DFT results

Task: estimate the revPBE result for MoSiC$_2$ (space group #186).
Answer: electronic density of states near the Fermi level (within about 0.2 eV) 0.432 states/eV per atom

Q: What does WC give for AlCu (space group #123)?
A: The electronic density of states near the Fermi level (within about 0.2 eV) is 0.341 states/eV per atom and the average v$_F$ is 9.636 10⁵ m/s.

Q: What does DFT-LDA give for ZrTiCo$_2$P$_2$ (space group #115)?
A: The direction-averaged hole mass m$_h$ (harmonic mean) is 1.091 m0, the G$_{VRH}$ is 104.4 GPa, the Young's modulus (Voigt–Reuss–Hill average) is 267.3 GPa, the elastic modulus C$_{11}$ is 345.1 GPa and the elastic modulus C$_{12}$ is 132.9 GPa.

Task: estimate the SevenNet-l3i5 (machine-learned potential) result for Pb2ZrTiO6 (space group P4mm).
Answer: mean atomic volume 14.4 A^3/atom

In the lab, GaAlO3 (alloy, R-3c) shows a band gap of 6.45 eV (film, XPS energy-loss onset).
Q: What does GGA-PBE give for GaAlO$_3$ (space group #8)?
A: The calculated band gap is 3.27 eV.

Q: What does PBE+U give for Eu$_2$Au$_2$In (space group #127)?
A: The magnetization M is 2.90 μB/atom.

Q: What does GGA-PBEsol give for breithauptite (nickel antimonide) (space group #194) ((0001) biaxial strain, ε = +1%)?
A: The electronic density of states near the Fermi level (within about 0.2 eV) is 0.542 states/eV per atom, the average v$_F$ is 5.839 10⁵ m/s, the strain energy E$_s$ is 2.203 meV per atom and the average in-plane stress (tensile positive) is 2.027 GPa.

Task: estimate the SevenNet-l3i5 (machine-learned potential) result for ordered In$_{0.625}$Sc$_{0.375}$N (space group #16).
Answer: formation energy from the elements -0.57 eV atom⁻¹

Task: estimate the GGA-PBE result for ordered In$_{0.5}$Al$_{0.5}$N (space group #156) (+2% biaxial strain in (0001), no Poisson relaxation).
Answer: ⟨d$_{NN}$⟩ 1.991 Å, minimum distance from N to its nearest neighbors 1.893 Å and longest N bond length in the first coordination shell 2.227 Å

In experiments on Y2O3 (C), the formation enthalpy is -1905.3 kJ/mol, or -3.9494 eV/atom (298 K).
Task: estimate the r²SCAN+rVV10 result for Y2O3 (space group R-3c).
Answer: formation energy from the elements -3.94 eV atom⁻¹

Task: estimate the PET-OMat-S (machine-learned potential) result for Mg₂PbAsBr₃ (space group P4/mmm, tetragonal).
Answer: mean atomic volume 28.3 A^3/atom

In experiments on SiC (phase not stated), the formation enthalpy is -65.3 kJ/mol (298 K).
Task: estimate the optB88-vdW result for 2H-SiC (space group P63mc) (remark: doubtful: it includes the strain energy of another functional's geometry).
Answer: formation energy from the elements -0.27 eV atom⁻¹

Q: What does GGA-PBE give for Hg$_2$MgZn$_3$Se$_6$ (space group #1) (P1 configuration, 50% heteroatomic pairs)?
A: The mean atomic volume is 26.8 A^3/atom.

Task: estimate the GGA-PBE result for Sc$_4$YAl$_2$N$_7$ (space group #160) (pressure: 4 GPa).
Answer: volumetric strain -1.908 %

Q: What does GGA-PBE give for ordered Rb$_{0.5}$K$_{0.5}$Ag (space group #225) (pressure: 2 GPa)?
A: The calculated band gap is 0.00 eV.

Task: estimate the GGA-PBE result for NiAl2 (space group Cmcm).
Answer: electronic density of states near the Fermi level (within about 0.2 eV) 0.423 states/eV per atom

Q: What does SCAN give for YRuBi (space group F-43m)?
A: The elastic modulus C$_{44}$ is 29.66 GPa, the Poisson's ratio (Voigt–Reuss–Hill average) is 0.334, the longitudinal wave velocity of the polycrystalline aggregate is 4.034 km s⁻¹, the polycrystalline shear wave velocity is 2.013 km s⁻¹ and the Debye temperature from elastic constants is 233.1 K.

Q: What does MACE-MPA-0 (machine-learned potential) give for ordered InP$_{0.5}$As$_{0.5}$ (space group #8) (ε = +2% along [100], all other strain components zero)?
A: The strain energy E$_s$ is 3.449 meV per atom and the uniaxial stress (+ tensile, − compressive) is 1.919 GPa.

Q: What does GGA-PBE give for BaPbSn$_2$O$_6$ (space group #123) (P4/mmm configuration, 33% heteroatomic pairs)?
A: The density is 7.834 g cm⁻³ and the ⟨d$_{NN}$⟩ is 2.244 Å.

When unstrained SiO2 (quartz, P3121) is measured, the static permittivity is 4.52.
Task: estimate the GGA-PBE result for α-quartz silica ((0001) biaxial strain, ε = -1.2%).
Answer: low-frequency dielectric constant 4.6

Task: estimate the GGA-PBEsol result for TaMoN2 (space group P-3m1).
Answer: mean atomic volume 10.2 A^3/atom

In the lab, unstrained Si2N2O (sinoite, Cmc21) shows a refractive index of 1.855 (at 589 nm, middle principal value).
Task: estimate the GGA-PBEsol result for disilicon dinitride oxide (space group #36) ((001) biaxial strain, ε = -1%).
Answer: lowest zone-center optical phonon frequency (negative if imaginary) 183.6 cm-1, ε$_∞$ (isotropic average) 3.406 and polarization-averaged long-wavelength refractive index 1.846

Task: estimate the GGA-PBE result for NaNbO$_2$ (space group #187).
Answer: electronic density of states near the Fermi level (within about 0.4 eV) 0.546 states/eV per atom and ΔE vs. P63/mmc order 594.5 meV per atom

Q: What does DFT-LDA give for AlBN$_2$ (space group #187)?
A: The calculated band gap is 1.77 eV.